GGA-PBEsol run on 15R-ZnS, at 3 GPa finished: lowest Γ-point phonon frequency excluding acoustic modes (imaginary reported as negative) = 46.74 cm^-1
MACE-MPA-0 (machine-learned potential) run on KBi2TaO6 (P4mm) finished: lowest Γ-point phonon frequency excluding acoustic modes (imaginary reported as negative) = -149.6 cm^-1
GGA-PBE run on Zr2N2S (P-3m1), +2.4% biaxial strain in the (11-20) plane finished: lowest Γ-point phonon frequency excluding acoustic modes (imaginary reported as negative) = 138.5 cm^-1
PBE+D3(BJ) run on Sb2S3 (C2/m, #12) finished: lowest Γ-point phonon frequency excluding acoustic modes (imaginary reported as negative) = 39.59 cm^-1
MACE-MPA-0 (machine-learned potential) run on HfWTe4, free-standing 2D crystal, +1% biaxial strain in its plane finished: lowest Γ-point phonon frequency excluding acoustic modes (imaginary reported as negative) = 50.16 cm^-1
PET-OMat-S (machine-learned potential) run on SnCd4Se5 (I4/mmm, #139) finished: lowest Γ-point phonon frequency excluding acoustic modes (imaginary reported as negative) = 30.58 cm^-1
r²SCAN run on AgPO3 (Fd-3m, #227) finished: lowest Γ-point phonon frequency excluding acoustic modes (imaginary reported as negative) = -64.68 cm^-1
rigid-ion Morse (force field) run on Ca2TiSiO6 (P4/mmm) finished: lowest Γ-point phonon frequency excluding acoustic modes (imaginary reported as negative) = 135.3 cm^-1
PET-OMat-S (machine-learned potential) run on MnHgTe2 (R3m, #160) (remark: not the ground state) finished: lowest Γ-point phonon frequency excluding acoustic modes (imaginary reported as negative) = 27.41 cm^-1
GGA-PBE run on ZnTaO3 (Pm-3m) finished: lowest Γ-point phonon frequency excluding acoustic modes (imaginary reported as negative) = -122.1 cm^-1
PET-OMat-S (machine-learned potential) run on InSe, free-standing 2D crystal finished: lowest Γ-point phonon frequency excluding acoustic modes (imaginary reported as negative) = 61.72 cm^-1
PET-OMat-S (machine-learned potential) run on Pb3Ge5 (Pm, #6) finished: lowest Γ-point phonon frequency excluding acoustic modes (imaginary reported as negative) = 19.25 cm^-1
PBEsol+D3 run on GaIn2As3 (I-4m2, #119) finished: lowest Γ-point phonon frequency excluding acoustic modes (imaginary reported as negative) = 45.72 cm^-1
GGA-PBEsol run on VTaNa2O6 (Fm-3m, #225), at 12 GPa finished: lowest Γ-point phonon frequency excluding acoustic modes (imaginary reported as negative) = -215.1 cm^-1
MACE-MPA-0 (machine-learned potential) run on Co3Pd (P-6m2, #187) finished: lowest Γ-point phonon frequency excluding acoustic modes (imaginary reported as negative) = 93.28 cm^-1
GGA-PBEsol run on TiZrPb2O6 (P4/mmm, #123) finished: lowest Γ-point phonon frequency excluding acoustic modes (imaginary reported as negative) = -252.7 cm^-1, average electronic part of the relative permittivity = 7.677; vs experiment: PbZr0.5Ti0.5O3 (perovskite, P4mm): electronic permittivity 5.64 (film, spectroscopic ellipsometry)
LDA run on La2O3 (P-3m1) finished: lowest Γ-point phonon frequency excluding acoustic modes (imaginary reported as negative) = 108.1 cm^-1
SevenNet-l3i5 (machine-learned potential) run on MoWTe4, free-standing 2D crystal, -1% biaxial strain in its plane finished: lowest Γ-point phonon frequency excluding acoustic modes (imaginary reported as negative) = 54.05 cm^-1
PET-OMat-S+D3(BJ) (machine-learned potential) run on Sc2Se3 (R-3m, #166) finished: lowest Γ-point phonon frequency excluding acoustic modes (imaginary reported as negative) = 66.24 cm^-1
PET-OMat-S+D3(BJ) (machine-learned potential) run on Al4Te2SeS (P3m1, #156) finished: lowest Γ-point phonon frequency excluding acoustic modes (imaginary reported as negative) = 21.25 cm^-1
PET-OMat-S (machine-learned potential) run on Mg2Pb (Fm-3m) finished: lowest Γ-point phonon frequency excluding acoustic modes (imaginary reported as negative) = 160.2 cm^-1
GGA-PBEsol run on Al2PSb (R3m, #160) finished: lowest Γ-point phonon frequency excluding acoustic modes (imaginary reported as negative) = 69.21 cm^-1
PBE+D3(BJ) run on B1 KF, +1% uniaxial strain along [001] finished: lowest Γ-point phonon frequency excluding acoustic modes (imaginary reported as negative) = 167.7 cm^-1, average electronic part of the relative permittivity = 1.980, zero-frequency electronic refractive index (directional average) = 1.407, extraordinary minus ordinary refractive index = 0.000; vs experiment: unstrained KF (Fm-3m): electronic permittivity 1.85; unstrained KF (cubic, Fm-3m): refractive index 1.35 (at 589 nm)
Stillinger-Weber (force field) run on Zn2Hg2S3Te (P3m1, #156) finished: lowest Γ-point phonon frequency excluding acoustic modes (imaginary reported as negative) = 36.72 cm^-1